{"compound": "Ba2YBiO6", "space_group": "Fm-3m", "system": "on the lattice of Ba2YNbO6", "method": "GGA-PBEsol", "bulk modulus B0 [GPa]": 164}
{"compound": "BaSe", "space_group": "Fm-3m", "system": "on the lattice of BaS", "method": "r²SCAN", "bulk modulus B0 [GPa]": 59, "expt.": "BaSe (Fm-3m): bulk modulus = 43 GPa (high-pressure x-ray diffraction)"}
{"compound": "4H hexagonal Ag", "system": "starting from the P63/mmc structure", "method": "GGA-PBEsol", "bulk modulus B0 [GPa]": 119, "expt.": "Ag (fcc, Fm-3m): bulk modulus = 100 GPa (commercial purity)"}
{"compound": "Hg5Zn3S7Se", "space_group": "P3m1", "method": "Stillinger-Weber (force field)", "bulk modulus B0 [GPa]": 78}
{"compound": "BAl2Sb2As", "space_group": "P3m1", "method": "SevenNet-l3i5 (machine-learned potential)", "bulk modulus B0 [GPa]": 57}
{"compound": "HfMoN2", "space_group": "P-6m2", "method": "PET-OMAD-S (machine-learned potential)", "bulk modulus B0 [GPa]": 289}
{"compound": "Co2HfWO8", "space_group": "Amm2", "method": "PET-OMat-S (machine-learned potential)", "remark": "not the ground state", "bulk modulus B0 [GPa]": 50}
{"compound": "TiCo", "space_group": "Pm-3m, No. 221", "method": "AM05", "remark": "doubtful", "bulk modulus B0 [GPa]": 199, "expt.": "bulk modulus = 154 GPa"}
{"compound": "NbSTe", "space_group": "F-43m, No. 216", "method": "PET-OMat-S (machine-learned potential)", "remark": "doubtful: the cell is unstable against strain in DFT", "bulk modulus B0 [GPa]": 50}
{"compound": "AlGa4SbAs4", "space_group": "I-4m2, No. 119", "method": "SevenNet-l3i5 (machine-learned potential)", "bulk modulus B0 [GPa]": 58}
{"compound": "HfTiN2", "space_group": "P4/mmm", "system": "on the lattice of HfZrN2", "method": "GGA-PBE", "bulk modulus B0 [GPa]": 171}
{"compound": "IrPdSi2", "space_group": "P2_1/m, No. 11", "method": "MACE-MPA-0 (machine-learned potential)", "bulk modulus B0 [GPa]": 165}
{"compound": "Hg8SSe4Te3", "space_group": "P3m1", "method": "PET-OMat-S (machine-learned potential)", "bulk modulus B0 [GPa]": 38}
{"compound": "Nb2Si4C3Ge3", "space_group": "P3m1, No. 156", "method": "PET-OMAD-S (machine-learned potential)", "bulk modulus B0 [GPa]": 114}
{"compound": "In3PAs2", "space_group": "Imm2", "method": "GGA-PBEsol", "bulk modulus B0 [GPa]": 59}
{"compound": "Cu2S", "space_group": "Pn-3m, No. 224", "method": "r²SCAN", "bulk modulus B0 [GPa]": 72}
{"compound": "FeCo3", "space_group": "Pm-3m", "method": "GGA-PBEsol", "remark": "doubtful", "bulk modulus B0 [GPa]": 221}
{"compound": "Ta2NbCN2", "space_group": "Imm2", "method": "PET-OMat-S (machine-learned potential)", "bulk modulus B0 [GPa]": 292}
{"compound": "HgMgTe2", "space_group": "R3m", "method": "GGA-PBEsol", "bulk modulus B0 [GPa]": 39}
{"compound": "PbHgSe2", "space_group": "P4/mmm, No. 123", "method": "GGA-PBEsol", "bulk modulus B0 [GPa]": 59}
{"compound": "AgTi", "space_group": "Pm-3m, No. 221", "system": "same cell size and shape as LuAg", "method": "GGA-PBE", "bulk modulus B0 [GPa]": 21}
{"compound": "B4AsPN2", "space_group": "P-42m", "method": "PET-OMAD-S (machine-learned potential)", "bulk modulus B0 [GPa]": 211}
{"compound": "Mg3Li2As2S", "space_group": "P4/mmm, No. 123", "method": "PET-OMAD-S (machine-learned potential)", "bulk modulus B0 [GPa]": 54}
{"compound": "HfSrS3", "space_group": "Pm-3m, No. 221", "method": "GGA-PBE", "bulk modulus B0 [GPa]": 79}
{"compound": "ordered AlP0.5As0.5", "space_group": "R3m, No. 160", "method": "PET-OMat-S (machine-learned potential)", "bulk modulus B0 [GPa]": 74}
{"compound": "SnSiO4", "space_group": "P2", "method": "SevenNet-0+D3(BJ) (machine-learned potential)", "bulk modulus B0 [GPa]": 24}
{"compound": "Nb2TaC3", "space_group": "P-3m1, No. 164", "method": "PET-MAD-S 1.6 (machine-learned potential)", "bulk modulus B0 [GPa]": 238}
{"compound": "TaIr3O8", "space_group": "Cmmm", "method": "PET-OMat-S (machine-learned potential)", "bulk modulus B0 [GPa]": 250}
{"compound": "rhombohedral GeSe", "method": "GGA-PBEsol", "bulk modulus B0 [GPa]": 50, "expt.": "GeSe (Pnma): bulk modulus = 37.9 GPa"}
{"compound": "ordered Hf0.6Zr0.4Se2", "space_group": "P-3m1, No. 164", "method": "MACE-MPA-0+D3(BJ) (machine-learned potential)", "bulk modulus B0 [GPa]": 31}
{"compound": "Al5Ta3", "space_group": "P4/mmm, No. 123", "method": "GGA-PBE", "bulk modulus B0 [GPa]": 141}
{"compound": "Pb2CdSeTe2", "space_group": "P-3m1", "method": "GGA-PBE", "bulk modulus B0 [GPa]": 44}